Crystal	Symmetry	Functional	Result	experiment
triclinic Mg1 Mo2 O7	P-1	r2SCAN	atomic volume 12.8 Å^3/atom	Mg1 Mo2 O7 (P21/c): volume = 15.68 Å³/atom (diffraction)
orthorhombic O6 Ti2 W1	Pmn2_1	r2SCAN+U	atomic volume 13.0 Å^3/atom	-
orthorhombic Ag1 O5 Sm1 U1	Pbca	r2SCAN	ρ_calc 8.12 g/cc; energy above the lowest-energy combination of other phases 33 meV/atom	-
hexagonal Bi2 Sc1 Te1 Y2 (10-12)	P6_3/mmc	r2SCAN	work function Φ 2.90 eV	-